Ga3P2As (space group P3m1), +3% biaxial strain in the (0001) plane, other dimensions held; GFN1-xTB (tight binding); strain energy: 18.78 meV/atom; mean biaxial stress (tension positive): 4.059 GPa
Sn$_2$AsPS$_6$ (space group #146); mBEEF; hole effective mass (harmonic mean over directions): 0.878 mₑ
CoPtCu10 (space group C2/m); GGA-PBEsol; bulk modulus K: 180 GPa
diphosphorus triselenide (space group #164); LDA; volume per atom: 20.0 Å^3/atom
Ta$_3$Ni (space group #223); SevenNet-l3i5 (machine-learned potential); polycrystalline P-wave velocity: 4.332 km s⁻¹; S-wave velocity of the polycrystalline material: 2.023 km s⁻¹; Debye temperature from elastic constants: 265.3 K
CsKRbLaI$_6$ (space group #146); HSE; E$_f$: -1.78 eV per atom
Ca2SnTe3 (space group Immm); PET-OMAD-S (machine-learned potential) (remark: without LO-TO splitting); highest phonon wavenumber at q = 0 (without LO–TO splitting): 182 1/cm
TaO (space group P4/nmm); GGA-PBEsol; volume per atom: 11.3 Å^3/atom [experimental value: TaO (Fm-3m): volume 10.50 Å³/atom (diffraction)]
CdZn$_2$SeTe$_2$ (space group #3); DD-PBE0; calculated lowest direct bandgap: 0.869 eV
RbSr2TaO5 (space group Immm); optB88-vdW; volume per atom: 16.2 Å^3/atom
InGaCdO$_4$ (space group #74); GGA-PBEsol; volume per atom: 12.6 Å^3/atom
hawleyite (cadmium monosulfide), uniaxial [111] strain of +2.4%; PET-OMat-S (machine-learned potential); strain energy: 3.211 meV/atom; axial stress under uniaxial loading (tensile positive): 1.641 GPa